Simulation summary

With RS-DDH, we obtain for neutral antisite Ti on the Pd sublattice in Ti₂Pd₂GaBi (I-42d) (supercell of 24 atoms) a calculated gap between filled and empty levels of 0.000 eV, a net spin moment of the cell of 4 μB and a largest spin moment on one atom of 1.020 μB.
With HISS, we obtain for La₅Ni₅Cu₂ (C2/m) a density of states within about 0.4 eV of the Fermi level of 0.494 states/eV per atom.
With PBEsol, we obtain for the (100) face of Fe₃Ni₇ (C2/m) (slab thickness = 12.4 Å) a magnetic moment of 1.32 μB per atom.
Calculations on neutral antisite Pd on the In sublattice in Sc₄RhPd₂In (R-3m) (relative to the pure elements, supercell of 32 atoms) with MACE-MPA-0 (machine-learned potential) yield a formation energy of -0.93 eV.
Calculations on an Ag-on-Cu substitution in CuWO₃F₂ (P2₁/m) (1/4 substitution) with r2SCAN yield a lattice constant a of 3.689 Å, a lattice constant b of 9.683 Å, a lattice constant c of 5.276 Å, a mean distance from the doped site to its 4 nearest neighbours of 2.110 Å and a change in volume per atom of 1.652 %.
With SevenNet-0 (machine-learned potential), we obtain for the (100) face of Pt₄Ni₃Sn (I4/mmm) (slab thickness = 9.7 Å) a surface energy of 1.50 J/m².
Calculations on mullite-type Bi₂Fe₄O₉ with GW (G0W0@r2SCAN) (remark: not the ground state) yield a calculated widest gap near the Fermi level of 2.804 eV and a calculated gap between filled and empty levels of 2.804 eV. In the lab, it shows a band gap of 2.1 eV (approximate value).
Calculations on the (11-20) face of CaSn₂Te₃ (P-3m1) (slab thickness = 4.5 Å) with HSE06 yield a surface energy of 0.20 J/m².
With r2SCAN+rVV10, we obtain for Nb2Sn2TeS5Se2 (Cm) a volume of 24.3 Å³ per atom.
With HSE06, we obtain for Pb substituting for V in Zn3V2O8 (Cmce) (1 in 4) a calculated widest gap near the Fermi level of 2.283 eV, a calculated gap between filled and empty levels of 0.000 eV, a net spin moment of the cell of 1 μB and a largest spin moment on one atom of 0.230 μB. Experiment gives undoped Zn3V2O8 (Cmce) a band gap of 2.96 eV (powder, UV-vis absorption edge with integrating sphere).
With r2SCAN, we obtain for S substituting for Te (next to 4 Hg) in CdHgSeTe (P-4m2) (1 in 8) a substitution energy of -0.03 eV.
With r2SCAN, we obtain for the (11-20) surface of SnSi3CGe3 (R3m) (9.6 Å film) a density of states within about 0.2 eV of the Fermi level of 0.205 states/eV per atom.
Calculations on the (10-11) face of HfTa₂Nb₂ (R-3m) (slab thickness = 11.7 Å) with BEEF-vdW yield a work function of 3.92 eV.
Calculations on Ni₅AuCo₂ (I4/mmm) with r2SCAN yield a magnetic moment of 0.91 μB per atom.
With HSE06, we obtain for Ta₄InC₂As (P-6m2) a density of states within about 0.4 eV of the Fermi level of 0.315 states/eV per atom.
Calculations on the (010) face of Ba₅RhAu₂ (Pbam) (slab thickness = 13.4 Å) with MS0 yield a calculated band gap of 0.00 eV.
Calculations on the (100) face of MnAlSi (P4/nmm) (slab thickness = 9.5 Å) with MS-B86bl yield a magnetic moment of 0.72 μB per atom.
Calculations on SnGe3Pb5C (R3m) with r2SCAN+rVV10 yield a formation energy of 0.50 eV per atom.
With r2SCAN+D3(BJ), we obtain for a 2D form of InGaSTe (R3m) (2 layers thick) (remark: doubtful) an electron affinity of 4.87 eV.
Calculations on ZrNbSn₂Se₈ (Pm) with HSE06+D3(BJ) yield a density of states within about 0.4 eV of the Fermi level of 0.166 states/eV per atom.
With r2SCAN+SOC, we obtain for the (110) face of Sc₅ZrRh₄ (P4/mmm) (slab thickness = 6.8 Å) (remark: doubtful) a density of states within about 0.2 eV of the Fermi level of 0.765 states/eV per atom.
Calculations on a 2D form of WTe₂ (P-6m2) (2 layers thick) with rev-vdW-DF2 yield an ionization energy of 4.76 eV.
With PBEsol, we obtain for a slab cut parallel to the (001) plane of SrNi₂In₂ (roughly 10 angstroms thick, using the ordered phase's crystallographic axes, outermost indium atoms replaced by thallium) a work function of 4.03 eV.
With WC, we obtain for the (100) face of Y₂Se₂Te (Immm) (slab thickness = 8.4 Å) an ionization energy of 4.69 eV.
With r2SCAN, we obtain for a neutral vacancy on the C sublattice in Hf₂ZnC (R-3m) (relative to the pure elements, supercell of 28 atoms) a formation energy of 3.27 eV.
With r2SCAN, we obtain for the (001) face of LaPb (I4₁/amd) (slab thickness = 5.5 Å) a surface energy of 0.52 J/m².
Calculations on Sr₂IrPt (R3m) with r2SCAN yield a density of states within about 0.4 eV of the Fermi level of 0.811 states/eV per atom.
Calculations on the (11-20) face of SrGe₂ (R-3m) (slab thickness = 6.2 Å) with r2SCAN yield a calculated band gap of 0.00 eV.
Calculations on Cs2AgIrCl6 (Fm-3m) with r2SCAN yield a volume of 26.6 Å³ per atom.
Calculations on a 2D form of Cu₂ZrS₃ with HSE06 yield an ionization energy of 5.98 eV.
Calculations on the (100) face of Ag₄Al₅ (P-1) (slab thickness = 8.1 Å) with HSE12 yield a calculated band gap of 0.00 eV.
Calculations on Ba₃MgAg₃ (P-1) with SG4 yield a density of states within about 0.4 eV of the Fermi level of 0.696 states/eV per atom.